| Formula | Space group | System | Theory | Remark | Result | experiment |
|---|---|---|---|---|---|---|
| B4NPSb2 | R3m | - | DFT-PBEsol | - | D_calc 5.122 g/cc; ⟨d_NN⟩ 1.926 Å; lattice parameter a 3.373 Å; unit cell dimension c 32.75 Å; mean first-shell distance at the B site 2.039 Å | - |
| NaMgBO3 | C2/c | - | DFT-PBEsol | - | volume per atom 10.1 Å³ per atom | volume 10.02 Å³/atom (295 K, diffraction) |
| Nb2CN | Imma | - | PW91 | doubtful: it includes the strain energy of another functional's geometry | energy difference ΔE with respect to the P4/nmm ordered configuration -15.80 meV atom⁻¹ | - |
| β-CoGa | - | ε_[111] = -0.8%, uniaxial | DFT-PBE | - | lowest Γ-point phonon frequency excluding acoustic modes (imaginary reported as negative) 227.6 cm⁻¹ | - |
| Ba2LaSbO6 | R-3 | - | PET-OMAD-S (machine-learned potential) | - | volume per atom 16.2 Å³ per atom | - |
| Al3PAsSb | P3m1 | biaxially strained by -4.5% in the (0001) plane, cell otherwise fixed | LAK | - | theoretical band-gap energy 0.43 eV | - |
| GeBi3SbS7 | P3m1 | -3% biaxial strain in the (0001) plane, other dimensions held | rev-vdW-DF2 | - | ⟨d_NN⟩ 2.714 Å; shortest Sb–X distance (X in the first shell) 2.658 Å; largest Sb–ligand distance in the first coordination shell 2.878 Å | - |
| HfVNb2N4 | P2/m | - | SevenNet-0 (machine-learned potential) | - | modulus of rigidity (Hill average) 64.77 GPa; VRH Young's modulus 180.8 GPa | - |